Simulation summary

L12 Mn₃Ge in #221, Cu_{Ge} defect, 1 out of 8 | r²SCAN | lattice constant a 3.794 Å | mean distance from the doped site to its 12 nearest neighbours 2.677 Å | change in volume per atom 0.985 %
monoclinic CrPd₃Au in #15, (001) facet, film 6.8 angstroms in thickness | r²SCAN (remark: not the ground state) | work function 4.98 eV
MgPt5As in P4/mmm, Ag substituting for Mg, 1 in 4 | GGA-PBEsol | density of states within about 0.4 eV of the Fermi level 0.534 states/eV per atom
VO2 in Cmcm, (010) surface, 10.4 Å film | GGA-PBEsol | density of states within about 0.2 eV of the Fermi level 0.485 states/eV per atom | spin polarisation near the Fermi level 99.98 % | largest spin moment on one atom 1.274 μB
BaCoTe2O8 in C2/m, (100) surface, 8.5 Å film | r²SCAN | largest spin moment on one atom 1.921 μB
PbZn3S4 in P-43m, No. 215, B substitutional on Zn, 1 out of 12 | r²SCAN | mean distance from the doped site to its 4 nearest neighbours 1.958 Å | change in volume per atom -2.371 %
epsilon-Fe, Cu_{Fe} defect, 1 out of 36 | r²SCAN (remark: doubtful: the cells may be in different spin or electronic states, so their differences needn't come from the stated change) | net spin moment of the cell 90.64 μB
Ba3MgY3Se8 in R-3m, P substituting for Se (6-fold site), 1 in 16 | OFR2 (remark: doubtful: it includes the strain energy of another functional's geometry) | substitution energy 0.78 eV
trigonal Ir₂CoAl in #156, (112̄0) facet, film 8.1 angstroms in thickness | HSE | magnetic moment 0.52 μB per atom
rhombohedral Sc₈AsP₃Se₄ in #166 | HSE | density of states within about 0.4 eV of the Fermi level 0.313 states/eV per atom | energy of mixing from Sc2AsSe and Sc2PSe in the R-3m structure 1.705 meV/atom
tetragonal Y₃PdCu₂ in #123 | PET-OMat-S (machine-learned potential) | shear modulus (Hill average) 28.11 GPa | Young's modulus (Hill average) 74.77 GPa | elastic constant C11 103.4 GPa | elastic constant C12 57.75 GPa | elastic constant C13 59.11 GPa | elastic constant C33 100.8 GPa
monoclinic Sc₄SbS₄ in #12 | SG4 | theoretical band gap 0.00 eV
monoclinic CsMoO₃ in #11 | HSE | theoretical band gap 2.98 eV
CsCl-type VTc, Cd_{Tc} defect, 1 out of 16 | r²SCAN | substitution energy 2.43 eV
monoclinic TaWS₃Se in #6 | HSE06+D3(BJ) (remark: doubtful: it includes the strain energy of another functional's geometry) | formation energy -1.04 eV per atom
rhombohedral V₇Al in #166, Zn_{Al} defect, 1 out of 4 | HSE12s | density of states within about 0.4 eV of the Fermi level 0.893 states/eV per atom
Mg7ZnO8 in Cm, neutral O vacancy (site 7 of 8), 32-atom cell, from the pure elements | r²SCAN | formation energy 6.70 eV
monoclinic Pt₃Si in #12, Bi_{Si} defect, 1 out of 8 | r²SCAN+rVV10 | density of states within about 0.4 eV of the Fermi level 0.316 states/eV per atom
tetragonal TaAs₂ in #139, (001) facet, film 8.5 angstroms in thickness | r²SCAN | density of states within about 0.2 eV of the Fermi level 0.487 states/eV per atom
InAlBSb3 in Imm2, (010) surface, 4.2 Å film | GGA-PBEsol | theoretical band gap 0.43 eV
monoclinic Ga₄Al₆P₅Sb₅ in #8 | MACE-MPA-0 (machine-learned potential) | formation energy -0.28 eV per atom
tetragonal La₂Co₃NiSi₄ in #115, neutral V_{Co} defect (site 1 of 3), 30-atom simulation cell | r²SCAN+rVV10 (remark: doubtful) | density of states within about 0.4 eV of the Fermi level 0.596 states/eV per atom | spin polarisation near the Fermi level 12.05 % | net spin moment of the cell 6.141 μB | largest spin moment on one atom 1.197 μB
NiCuAl2 in R3m | EAM (force field) (remark: doubtful: it relaxed to a cell whose proportions differ from the given one's by over 8%; without LO-TO splitting) | highest zone-center phonon 299 cm⁻¹
tetragonal Ta₅W₄Al in #123, (110) facet, film 4.6 angstroms in thickness | HSE12s | work function 4.84 eV
rhombohedral CaAu₂Zn₂Ga₂ in #166 | PET-OMat-S (machine-learned potential) | elastic constant C44 7.27 GPa | Poisson's ratio (Hill average) 0.396
tetragonal SrY₂O₄ in #141 | HSE | theoretical widest gap near the Fermi level 5.283 eV | theoretical gap between filled and empty levels 5.283 eV; vs experiment: SrY2O4 (Pnma): band gap 6.1 eV (vacuum-ultraviolet reflectance)
orthorhombic VW₂GeSi₅ in #42, (010) facet, film 6.8 angstroms in thickness | PBEsol+DMFT | largest lasting moment of a d shell in the paramagnet 0.324 μB | largest instantaneous moment of a d shell 1.872 μB | mass enhancement of the quasiparticles 1.099
Sc2ZnO4 in Fd-3m | GGA-PBEsol | mean electronic relative permittivity 4.554 | long-wavelength refractive index (mean over directions) 2.134 | birefringence (extraordinary less ordinary index) 0.000
ZrTi2SnSe8 in C2/m, sheet, 2 layers | HSE06+D3(BJ) | work function 6.00 eV
cubic WMn₄Al in #216, Re_{Mn} defect, 1 out of 16 | PBEsol+DMFT | largest lasting moment of a d shell in the paramagnet 0.663 μB | largest instantaneous moment of a d shell 2.064 μB
trigonal HfZr₂S₆ in #164, neutral V_{S} defect (next to 3 Hf, 3 S and 1 Zr), 36-atom simulation cell | TPSS | theoretical widest gap near the Fermi level 0.773 eV | theoretical gap between filled and empty levels 0.000 eV
Mg4Sc3Ag in P4/mmm, Cd substituting for Sc (14-fold site), 1 in 12 | HISS | density of states within about 0.4 eV of the Fermi level 0.521 states/eV per atom